r2SCAN+SOC gives Hg₃Te₅Zn₂ [I4̄m2, tetragonal] (remark: doubtful: it includes the strain energy of another functional's geometry) an E_f of -0.35 eV/atom.
rev-vdW-DF2 gives Ga₈S₇Se [Cm, monoclinic] an E_f of -0.72 eV/atom.
optB88-vdW predicts that Ca₃Ga₂InZn₉ [Fmm2, orthorhombic] (remark: doubtful: it includes the strain energy of another functional's geometry) has an E_f of -0.33 eV/atom.
HSE06 gives Pb₅S₄Se₄Sn₃ [Pmm2, orthorhombic] an E_f of -0.49 eV/atom.
PBEsol predicts that F₆K₂Rh [P3̄m1, trigonal] has an E_f of -2.22 eV/atom.
rev-vdW-DF2 gives MoRuGe [P-6m2] (remark: doubtful: it includes the strain energy of another functional's geometry) an E_f of -0.06 eV/atom.
r2SCAN predicts that GeSi₂Ti₂V [Cmmm, orthorhombic] has an E_f of -0.42 eV/atom.
r2SCAN gives Cu₂Ir₃ [R3̄m, rhombohedral] an E_f of 0.08 eV/atom.
Experimentally, PdF3 (R-3) has a formation enthalpy of -482 kJ/mol. PBEsol gives PdF3 [P321] an E_f of -1.20 eV/atom.
vdW-DF-cx gives TiRhP [P-62m] (remark: doubtful: it includes the strain energy of another functional's geometry) an E_f of -1.15 eV/atom.
PBEsol gives AsIn₂P [Cm, monoclinic] an E_f of -0.20 eV/atom.
MACE-MPA-0 (machine-learned potential) gives Ca₃N₈SrZr₄ [C2/m, monoclinic] an E_f of -1.32 eV/atom.
MACE-MPA-0 (machine-learned potential) gives AuBr₄Cs₅ [I4/mmm, tetragonal] an E_f of -1.61 eV/atom.
PET-OMAD-S+D3(BJ) (machine-learned potential) gives SSe₃Sn₂ [P2/m, monoclinic] (remark: doubtful: it relaxed to a cell whose proportions differ from the given one's by over 8%) an E_f of -0.42 eV/atom.
N12 gives Ba5Bi2O2 [C2/m] (remark: doubtful: it includes the strain energy of another functional's geometry) an E_f of -1.50 eV/atom.
r2SCAN gives Cl₂SiSr₃ [Immm, orthorhombic] an E_f of -1.64 eV/atom.
mBEEF gives AsCaHMn [P4/nmm, tetragonal] (remark: doubtful: it includes the strain energy of another functional's geometry) an E_f of -0.63 eV/atom.
r2SCAN gives ZrMoHfTaC2N2 [C2/m] an E_f of -1.08 eV/atom.
r2SCAN predicts that AgAu₃La₆ [Amm2, orthorhombic] has an E_f of -0.55 eV/atom.
r2SCAN gives AlAsSeZn [R3m, rhombohedral] an E_f of -0.74 eV/atom.
TPSS predicts that La₄Si₄TiZr₃ [I4̄2m, tetragonal] (remark: doubtful: it includes the strain energy of another functional's geometry) has an E_f of -0.59 eV/atom.
r2SCAN+SOC predicts that CsLaTe₂ [R3m, rhombohedral] (remark: doubtful: it includes the strain energy of another functional's geometry) has an E_f of -1.75 eV/atom.
vdW-DF-cx predicts that a sheet of Cu2SnCl6 [R-3] (1 layer) has an E_f of -0.80 eV/atom.
PET-OMat-S (machine-learned potential) predicts that In4AlAs3Sb2 [R3m] has an E_f of -0.17 eV/atom.
HSE06 predicts that AgHgRbTe₂ [C2/m, monoclinic] (remark: doubtful: it includes the strain energy of another functional's geometry) has an E_f of -0.56 eV/atom.
r2SCAN predicts that Fe₃InIr₄O₁₄ [R3̄m, rhombohedral] (remark: not the ground state; doubtful) has an E_f of -1.12 eV/atom.
HSE06 predicts that Au12Ge [Im-3] (remark: doubtful: it includes the strain energy of another functional's geometry) has an E_f of 0.08 eV/atom.
As measured, AlPd (phase not stated) has a formation enthalpy of -180 kJ/mol. optB88-vdW gives FeSi-type AlPd (remark: doubtful: it includes the strain energy of another functional's geometry) an E_f of -0.89 eV/atom.
PBEsol predicts that Cu4C4N4SeS3 [R3m] has an E_f of 0.20 eV/atom.
MACE-MPA-0 (machine-learned potential) predicts that Ga₄V [Im3̄m, cubic] has an E_f of -0.12 eV/atom.
PET-OMat-S (machine-learned potential) predicts that Ge₃Nb₄Pd₄Si [Pm, monoclinic] has an E_f of -0.56 eV/atom.
BEEF-vdW predicts that RaBe2P2 [I4/mmm] (remark: doubtful: it includes the strain energy of another functional's geometry) has an E_f of -0.66 eV/atom.